Calculated properties

When RuZrN2 in R-3m (-3% uniaxial strain parallel to [11-20]) is calculated with PBEsol, the energy relative to the unstrained cell is 14.48 meV/atom and the uniaxial stress, positive in tension is -14.72 GPa.
We ran PET-OMAD-S (machine-learned potential) on SnZr2HfS8 in C2/m and found that its lowest optical phonon at the zone centre (negative if imaginary) is 44.77 cm⁻¹.
When TiAgS2 in C2/m is calculated with PBEsol, the density of states within about 0.4 eV of the Fermi level is 0.388 states/eV per atom.
When GaP (P63mc) is measured, the band gap is 2.19 eV (nanostructure, film, 10 K, photoluminescence excitation). When wurtzite GaP ((0001) biaxial strain, ε = -1%) is calculated with TASK, the calculated band gap is 2.32 eV.
When a sheet of W2SeTe3 is calculated with r²SCAN (remark: without LO-TO splitting), the top optical phonon is 266 cm⁻¹.
We ran PBE+D3(BJ) on WNbS2Te2 in P3m1 (-0.5% uniaxial strain parallel to [1-100]) and found that its lattice constant a is 3.381 Å, its lattice constant c is 12.91 Å, its density is 7.720 g/cm³, its mean distance to the nearest neighbour is 2.543 Å, its shortest distance from Nb to its first shell of neighbours is 2.437 Å and its longest distance from Nb to its first shell of neighbours is 2.443 Å.
When ZnMgSi2O6 in R3 is calculated with SevenNet-l3i5 (machine-learned potential), the lowest optical phonon at the zone centre (negative if imaginary) is 152.6 cm⁻¹.
When AlBNP in Cm (uniaxial strain ∥ [001]: +1%, transverse dimensions constant) is calculated with r²SCAN (remark: doubtful: the gap is so narrow that the bands may be crossed or inverted), the calculated band gap is 0.03 eV.
When scheelite-type TcAgO4 (uniaxial strain ∥ [001]: +3%, transverse dimensions constant) is calculated with PBEsol, the mean electron mass is 1.03 electron masses.
When Ag2FBr in Amm2 is calculated with optB88-vdW (remark: doubtful: the cell's symmetry or starting geometry may have kept it from a lower structure), the density of states within about 0.2 eV of the Fermi level is 0.085 states/eV per atom.
Measurements on BaTiO3 (Pm-3m) find a = 4.009 Å (cubic, phase above 120 C) and a density of 6.02 g/cm³ (cubic). When cubic BaTiO3 in Pm-3m is calculated with PBE, the lattice constant a is 4.027 Å, the density is 5.930 g/cm³, the mean distance to the nearest neighbour is 2.180 Å, the shortest distance from O to its first shell of neighbours is 2.013 Å and the longest distance from O to its first shell of neighbours is 2.013 Å.
When Li2KAsO4 in I-42m is calculated with HSE06, the calculated smallest direct gap is 6.374 eV.
When SnTlF3 in Pm-3m is calculated with PBE, the calculated smallest direct gap is 1.749 eV.
When InGdN2 in R-3m is calculated with PBE, the calculated band gap is 0.91 eV.
When cubic Laves phase Rh2Sr is calculated with LDA, the density of states within about 0.2 eV of the Fermi level is 1.141 states/eV per atom.
We ran SCAN on sudburyite (PdSb) (at a pressure of 4 GPa) and found that its density of states within about 0.2 eV of the Fermi level is 0.415 states/eV per atom and its mean Fermi velocity is 8.097 10⁵ m/s.